Calculated properties

When a neutral O vacancy (next to 2 Ge and 1 Si) in GeSiO4 in P-421m (24-atom cell) is calculated with DFT-LDA, the calculated width of the largest electronic gap close to E<sub>F</sub> is 2.734 eV and the calculated gap between the highest occupied and lowest unoccupied levels is 2.734 eV.
When TiZrS4 in P3m1 is calculated with HSE03, the calculated width of the largest electronic gap close to E<sub>F</sub> is 0.782 eV and the calculated gap between the highest occupied and lowest unoccupied levels is 0.782 eV.
In the lab, undoped LaScO3 (Pnma) shows a band gap of 6.0 eV (onset of optical conductivity). When the neutral La vacancy in orthorhombic LaScO<sub>3</sub> (40-atom supercell) is calculated with DFT (PBEsol), the calculated width of the largest electronic gap close to E<sub>F</sub> is 3.987 eV and the calculated gap between the highest occupied and lowest unoccupied levels is 0.000 eV.
We ran hybrid DFT (HSE06) on a substitutional C impurity at the Ge site (site 1 of 2) in SnGeTe<sub>2</sub> in R3m (1-in-8 replacement) and found that its calculated width of the largest electronic gap close to E<sub>F</sub> is 0.344 eV and its calculated gap between the highest occupied and lowest unoccupied levels is 0.344 eV.
When a neutral O vacancy (site 2 of 8) in SnGeSi6O16 in C2 (24-atom cell) is calculated with PBE0@PBE, the calculated width of the largest electronic gap close to E<sub>F</sub> is 5.940 eV and the calculated gap between the highest occupied and lowest unoccupied levels is 5.940 eV.
As measured, undoped BaSi2 (Pnma) has a band gap of 1.3 eV. When a neutral Ba vacancy (9-fold site) in orthorhombic BaSi2 in Pnma (24-atom cell) is calculated with hybrid DFT (HSE06) (remark: doubtful: the moment doesn't fit the electron count, so bands are partly filled on this k-mesh), the calculated width of the largest electronic gap close to E<sub>F</sub> is 0.758 eV, the calculated gap between the highest occupied and lowest unoccupied levels is 0.000 eV, the total spin moment m<sub>s</sub> of the cell is 1 μB and the largest local spin magnetic moment μ<sub>spin</sub> is 0.056 μB.
We ran DFT (r2SCAN) on Al6P5As in Pmm2 and found that its calculated width of the largest electronic gap close to E<sub>F</sub> is 1.696 eV and its calculated gap between the highest occupied and lowest unoccupied levels is 1.696 eV.
We ran DFT (r2SCAN) on neutral Mg on the Cd site in Ca<sub>2</sub>MgCdN<sub>2</sub>I<sub>2</sub> in Cmm2 (32-atom supercell) and found that its calculated width of the largest electronic gap close to E<sub>F</sub> is 0.897 eV and its calculated gap between the highest occupied and lowest unoccupied levels is 0.897 eV.
Experimentally, undoped AlN (wurtzite, P63mc) has a band gap of 6.2 eV (300 K, direct). When the neutral Al vacancy in wurtzite AlN in P6<sub>3</sub>mc (36-atom supercell) is calculated with DFT (PBEsol), the calculated width of the largest electronic gap close to E<sub>F</sub> is 3.249 eV and the calculated gap between the highest occupied and lowest unoccupied levels is 0.360 eV.
When CdZnW2O8 in P2 is calculated with DFT (PBEsol), the calculated width of the largest electronic gap close to E<sub>F</sub> is 2.877 eV and the calculated gap between the highest occupied and lowest unoccupied levels is 2.877 eV.
In the lab, undoped Ta2O5 (phase not stated) shows a band gap of 4.2 eV (300 K). When the neutral O vacancy (site 3 of 3) in Ta<sub>2</sub>O<sub>5</sub> in Cmmm (28-atom supercell) is calculated with mBJ, the calculated width of the largest electronic gap close to E<sub>F</sub> is 2.502 eV and the calculated gap between the highest occupied and lowest unoccupied levels is 2.502 eV.
When Cl substituting for Se in SnSiS2Se2 in C2 (25% Cl) is calculated with RPBE (remark: doubtful), the calculated width of the largest electronic gap close to E<sub>F</sub> is 0.842 eV.